Calculated properties

formula	symmetry	method	calculated bandgap energy [eV]	measured
orthorhombic dipotassium tritelluride (K2Te3)	Pnma, No. 62	hybrid DFT (HSE06)	1.26	-
langasite-type Ba3Fe3SbSi2O14	-	hybrid DFT (HSE06)	4.00	-
orthorhombic palladium phosphide sulfide (PdPS)	Pbcn, No. 60	DD-r²SCANH with spin-orbit coupling	1.53	band gap = 1.4 eV (single crystal, 300 to 450 K, thermal gap, twice the activation energy, resistivity vs temperature)
GaAlSb2	R3m	DFT (r2SCAN)	0.65	-
CuAu-I ordered InGaAs2	P-4m2, No. 115	hybrid DFT (HSE06)	0.63	Ga0.5In0.5As (alloy, F-43m): band gap = 0.72 eV (polycrystal, 300 K, direct, n = 5e16 to 2.5e18 cm-3, photoconductivity)
rutile germanium(IV) oxide	-	G0W0 with spin-orbit coupling	4.50	band gap = 4.68 eV (rutile, 10 K, optical absorption)
monoclinic SrZr5O11	P2_1/c, No. 14	r²SCANh	5.79	-
tetragonal Ba2ZnF6	I4/mmm, No. 139	hybrid DFT (HSE06)	7.34	-
orthorhombic silicon diarsenide	-	DD-RSH-CAM with spin-orbit coupling	1.52	-
orthorhombic Zn2PN3	Cmc2_1, No. 36	hybrid DFT (HSE06)	4.17	band gap = 3.8 eV (powder, 295 K, diffuse reflectance)
monoclinic silver(I) cyanate (AgOCN)	P2_1/m, No. 11	hybrid DFT (HSE06)	4.44	-
tetragonal Mg2Cd3Se5	I-4m2, No. 119	hybrid DFT (HSE06)	2.19	-
tetragonal La2Y2O	P4/mmm, No. 123	r²SCAN+rVV10	0.00	-
KYTe2	R-3m	hybrid DFT (HSE06)	2.02	-
monoclinic europium(II) orthosilicate (Eu2SiO4)	P2_1/c, No. 14	hybrid DFT (HSE06)	2.47	band gap = 2.5 eV (295 K, optical absorption edge)
orthorhombic HfZr2Bi3	Cmcm, No. 63	DFT (r2SCAN)	0.00	-
monoclinic Mn2AlSi2	C2/m, No. 12	DFT (r2SCAN)	0.00	-
β-NaFeO2-type lithium gallium diselenide	-	hybrid DFT (HSE06)	3.26	band gap = 3.57 eV
orthorhombic Cd3Hf2O7	Cmc2_1, No. 36	an optimally tuned hybrid with spin-orbit coupling	3.96	-
tetragonal tantalum orthoborate (TaBO4)	I4_1/amd, No. 141	hybrid DFT (HSE06)	5.26	-
orthorhombic NbPd7	Cmmm, No. 65	DFT (r2SCAN)	0.00	-
tetragonal strontium squarate (SrC4O4)	I4/mcm, No. 140	hybrid DFT (HSE06)	3.90	-
rhombohedral Cu11Mn13O32	R3, No. 146	r²SCAN+U	0.47	-
monoclinic Ni2V4O9	Cc, No. 9	hybrid DFT (HSE06)	1.13	-
rhombohedral Sc4ZrO	R-3m, No. 166	DFT (r2SCAN)	0.00	-
Ti4InAlN2	P-3m1	DFT (r2SCAN)	0.00	-
ordoñezite (zinc antimonate)	-	DFT (r2SCAN)	1.60	band gap = 3.35 eV (powder, UV-vis diffuse reflectance)
triclinic CsGeTaS5	P-1, No. 2	r²SCAN+rVV10	1.22	CsGeTaS5 (triclinic): band gap = 1.99 eV
tetragonal LiAgGa2Te4	I-4, No. 82	G0W0 with spin-orbit coupling	1.92	-
beta-indium(II) selenide	P6_3/mmc, No. 194	HSE06+D3	1.20	band gap = 1.34 eV (as the energy of the lowest free exciton, at 17 K, by optical absorption, on a single crystal)
orthorhombic TlAsO2	Pca2_1, No. 29	DD-r²SCANH with spin-orbit coupling	4.03	-
Sb2Te2S	R-3m	HSE06+D3	0.14	-